DFT results

Within r2SCAN, NbNiAs2 (Pnma) is found to have a V/N of 15.4 Å³/atom. Experimentally, it has a volume of 15.42 Å³/atom (diffraction).

Rh3Cu2Sb (P-3m1) was studied in r2SCAN, where its volumetric mass density equals 11.02 g/cc, its E_compound − E_competing phases equals 0 meV per atom, its energy of cohesion equals 4.65 eV/atom and its electronic density of states at the Fermi level N(EF) equals 0.66 per eV per atom.

Cu2ZrSe2S (C2/m, No. 12) was studied in r2SCAN, where its volumetric mass density equals 5.51 g/cc, its E_compound − E_competing phases equals -5 meV per atom and its energy of cohesion equals 4.52 eV/atom.

Within HSE06 with spin-orbit coupling, on the junction's k-mesh, CsCu5Se3 (Pmma, No. 51) is found to have a calculated SOC-included band gap of the junction's host crystal of 0.95 eV.

Within r²SCAN+D4, LaV3O9 (P21/m) is found to have a V/N of 13.1 Å³/atom.

Within r2SCAN, the (001) surface of MgZn3Se4 (I-42m) is found to have a surface energy per unit area of 0.57 J/m².

RbPrO2 (R-3m) was studied in r2SCAN, where its elastic shear modulus equals 42 GPa and its Young's modulus E equals 106 GPa.

MgCd2Se3 (Imm2, No. 44) (temperature: 300, mass of: Se, mass: 32.1) was studied in Boltzmann equation in r²SCAN+rVV10, with Se's mass set to 32.1, where its relative coherence contribution to the lattice thermal conductivity at room temperature (BTE, r2SCAN, one element's mass changed) equals 1.13 %, its Γ_4ph/Γ_total of heat-carrying phonons at room temperature (r2SCAN, BTE, mass of one element changed) equals 25.6 %, its phonon mean free path at 50% cumulative lattice thermal conductivity at room temperature (BTE, r2SCAN, one element's mass changed) equals 143.9 nm, its κph,a (300 K, r2SCAN BTE, modified mass for one atomic species) equals 7.64 W/(m K), its phonon thermal conductivity along the b axis at room temperature from r²SCAN Boltzmann transport calculations with the mass of one atomic species modified equals 5.13 W/(m K) and its r²SCAN Boltzmann transport lattice thermal conductivity κ_lat along c at room temperature with an artificial mass for one element equals 6.35 W/(m K).